Computed values

rVV10 run on elemental fluorine in Fmmm, no. 69 (remark: without LO-TO splitting) finished: highest zone-center phonon = 926 cm⁻¹
r2SCAN run on TiRhNi2 in I4/mmm, on the lattice of TiRhCu2 (remark: without LO-TO splitting) finished: highest zone-center phonon = 224 cm⁻¹
MEAM (force field) run on MnCo in Pmma, no. 51 (remark: without LO-TO splitting) finished: highest zone-center phonon = 254 cm⁻¹
MACE-MPA-0 (machine-learned potential) run on L10 NiFe in P4/mmm, no. 123, under +3.6% shear between [001] and [100] (remark: without LO-TO splitting) finished: highest zone-center phonon = 256 cm⁻¹
PBEsol run on BeCdZn2Te4 in R3m, no. 160 (remark: without LO-TO splitting) finished: highest zone-center phonon = 468 cm⁻¹
PET-OMAD-S+D3(BJ) (machine-learned potential) run on CdSiN2 in I-42d, no. 122, P = 4 GPa (remark: without LO-TO splitting) finished: highest zone-center phonon = 921 cm⁻¹
r2SCAN run on K2SrOsO6 in Fm-3m, no. 225 (remark: without LO-TO splitting) finished: highest zone-center phonon = 865 cm⁻¹
r2SCAN run on LaRu2SiAs in I4mm, no. 107 (remark: without LO-TO splitting) finished: highest zone-center phonon = 373 cm⁻¹
PET-OMAD-S (machine-learned potential) run on AlBAsSb in R3m, no. 160 (remark: without LO-TO splitting) finished: highest zone-center phonon = 541 cm⁻¹
PBEsol run on Sr2BaGa in P4mm (remark: without LO-TO splitting) finished: highest zone-center phonon = 115 cm⁻¹
r2SCAN run on D022 NbPd3, under +1.8% shear between [110] and [001] (remark: without LO-TO splitting) finished: highest zone-center phonon = 207 cm⁻¹
PBEsol run on VRuCuZn in F-43m, no. 216 (remark: without LO-TO splitting) finished: highest zone-center phonon = 225 cm⁻¹
PET-OMAD-S (machine-learned potential) run on NbMoPd in P4/nmm, no. 129 (remark: without LO-TO splitting) finished: highest zone-center phonon = 242 cm⁻¹
PET-OMat-S (machine-learned potential) run on YHfPt4Si2 in P-6m2, no. 187 (remark: without LO-TO splitting) finished: highest zone-center phonon = 288 cm⁻¹
r2SCAN run on Pb2SnSSe2 in P-3m1, no. 164, under biaxial strain of -2% in the (10-10) plane (remark: without LO-TO splitting) finished: highest zone-center phonon = 209 cm⁻¹
PBEsol run on 33R-carborundum, under biaxial strain of +1% in the (11-20) plane (remark: without LO-TO splitting) finished: highest zone-center phonon = 922 cm⁻¹; vs expt.: unstrained SiC (3-layer polytype, F-43m): highest zone-centre phonon 795 cm⁻¹ (Raman)
PBEsol run on defect chalcopyrite cadmium gallium sulfide (remark: without LO-TO splitting) finished: highest zone-center phonon = 359 cm⁻¹; vs expt.: highest zone-centre phonon 367 cm⁻¹ (infrared reflectivity)
PET-OMAD-S (machine-learned potential) run on half-Heusler titanium nickel stannide in F-43m, no. 216 (remark: without LO-TO splitting) finished: highest zone-center phonon = 252 cm⁻¹; vs expt.: highest zone-centre phonon 255 cm⁻¹ (Raman spectroscopy)
PBEsol run on Na2HgSiS4 in I-42m, no. 121, -3% axial strain in the [110] direction (remark: without LO-TO splitting) finished: highest zone-center phonon = 538 cm⁻¹
LDA run on In2SnPb in I-4m2 (remark: without LO-TO splitting) finished: highest zone-center phonon = 104 cm⁻¹
SG4 run on FrCdCl3 in Pm-3m, no. 221, under +1.5% shear between [110] and [001] (remark: without LO-TO splitting) finished: highest zone-center phonon = 222 cm⁻¹
PBEsol run on Cu2InGaS4 in I-4, no. 82, +1.5% strain along [110], no Poisson relaxation (remark: without LO-TO splitting) finished: highest zone-center phonon = 332 cm⁻¹
r2SCAN run on SrCaAu2Zn in Imm2, no. 44, +2% strain along [001], no Poisson relaxation (remark: without LO-TO splitting) finished: highest zone-center phonon = 154 cm⁻¹
rVV10 run on Mo2PtS6 in C2/m, no. 12, constrained to the Sn2PtS6 lattice (remark: without LO-TO splitting) finished: highest zone-center phonon = 364 cm⁻¹
PBEsol run on Ga2Al3As5 in Cm, no. 8, -0.8% axial strain in the [100] direction (remark: without LO-TO splitting) finished: highest zone-center phonon = 366 cm⁻¹
r2SCAN run on Ag2Au in I4/mmm, no. 139 (remark: without LO-TO splitting) finished: highest zone-center phonon = 151 cm⁻¹
MACE-MPA-0 (machine-learned potential) run on HgAlTeBr in P3m1 (remark: doubtful: it relaxed to a cell whose proportions differ from the given one's by over 8%; without LO-TO splitting) finished: highest zone-center phonon = 425 cm⁻¹
rVV10 run on Nb4Se5STe2 in P1, no. 1 (remark: without LO-TO splitting) finished: highest zone-center phonon = 323 cm⁻¹
PBEsol run on MgZnO2 in P-3m1, no. 164, +0.5% axial strain in the [0001] direction (remark: without LO-TO splitting) finished: highest zone-center phonon = 644 cm⁻¹
PBEsol run on Ca2Zn2GeSn in P-6m2, no. 187 (remark: without LO-TO splitting) finished: highest zone-center phonon = 229 cm⁻¹
HSE06 run on NiCuPb2 in P-3m1, no. 164 (remark: without LO-TO splitting) finished: highest zone-center phonon = 180 cm⁻¹
PET-MAD-S 1.6 (machine-learned potential) run on CsAu2F3 in Immm, no. 71, constrained to the CsAg2F3 lattice (remark: without LO-TO splitting) finished: highest zone-center phonon = 272 cm⁻¹